Al3Zn2, film with its surfaces parallel to the (010) planes, parent-cubic {110} orientation, thickness of about 14 Å, with replacement of the outermost aluminum by indium by PBEsol+D3(BJ) (remark: doubtful) → density of states within about 0.2 eV of the Fermi energy 0.388 states/eV per atom
Li4Zn4AsP3 (P-43m) by hybrid DFT (HSE06) (remark: doubtful: it includes the strain energy of another functional's geometry) → LiZnP–LiZnAs mixing energy (F-43m endmembers as reference) 3.450 meV per atom
ordered Ga0.6Al0.4Sb, film with its surfaces parallel to the (11-20) planes, t_film ≈ 9 Å, surface ∥ parent {110}_cubic by DFT (PBE) → electron affinity χ 3.94 eV
Al2CTe (R3m, no. 160) by DFT (PBEsol) → formation energy 0.07 eV per atom
aluminum monoxycarbide (Al2CO) (Ima2, no. 46), (100) facet, 7.9-Å-thick slab by DFT (PBE) → specific surface energy 1.50 J m-2
vacancy-ordered double perovskite Rb2SnCl6 (Fm-3m) by DFT (PBEsol) → static k value 7.7
ordered Sb2Se1.5Te1.5, substitutional arsenic impurity at the selenium site (6-fold site) in a sheet, substitution level 1/6 by DFT (r2SCAN) (remark: doubtful) → total magnetic moment per cell 0.332 μB, largest local magnetic moment (spin contribution) 0.028 μB
(010) FeB-type titanium monosilicide surface, 7.2-Å-thick slab by DFT (PBEsol) → mean nearest-neighbour distance 2.435 Å, distance between the top and bottom atomic planes of the slab 5.630 Å, minimum distance between any two atoms 2.349 Å
Ge2Si5 (Imm2, no. 44), neutral interstitial silicon, 28-atom host supercell, Si-rich regime by MACE-MPA-0 (machine-learned potential) → ΔEf 3.07 eV
tetradymite-type Sb2SeTe2, neutral missing tellurium atom, 35 atoms/cell by HSE06@PBE (remark: doubtful: the step to a band edge, which was taken from another method's bands, may not hold here) → calculated largest energy gap near the Fermi level 0.206 eV, calculated highest occupied to lowest unoccupied eigenvalue gap 0.206 eV [lab value: undoped Sb2SeTe2 (R-3m): band gap = 0.34 eV (296 K, optical transmission)]
AuPb8Pd (C222, no. 21) by DFT (PBE) (remark: doubtful: the cell and its end members may not have kept one structure) → AuPb4–PdPb4 mixing energy (Ccce endmembers as reference) 0.451 meV per atom
MoH (P42/mmc) by DFT (PBEsol) → density of states within about 0.4 eV of the Fermi energy 0.562 states/eV per atom
GeO2, (001) film, about 9 Å thick by DFT (PBE) → electron affinity χ 6.54 eV
CdTe (P3m1), neutral Cd interstitial, 36-atom cell by DFT (PBEsol) → maximum host-atom displacement 0.131 Å
Ge3Pd3PtSi (Imm2, no. 44) by DFT (PBE) → average volume per atom 15.8 Å3/atom
ordered Mg0.5Zn0.5, film with its surfaces parallel to the (100) planes, t_film ≈ 8 Å, surface ∥ parent {11-20}_hex, In replacing the outermost Mg by AM05 → density of states within about 0.2 eV of the Fermi energy 0.333 states/eV per atom